We ran r2SCAN on YbNbO4 in C2/c and found that its cell volume per atom is 11.9 Å^3/atom. When ErAgSn in P-62m is calculated with r2SCAN, the cell volume per atom is 23.0 Å^3/atom. When wurtz-stannite Cu2CdSiS4 is calculated with HSE06, the cell volume per atom is 19.5 Å^3/atom. When it is measured, the volume is 19.24 Å³/atom (diffraction). We ran r2SCAN on Rh6Ga5 in Immm and found that its cell volume per atom is 14.1 Å^3/atom.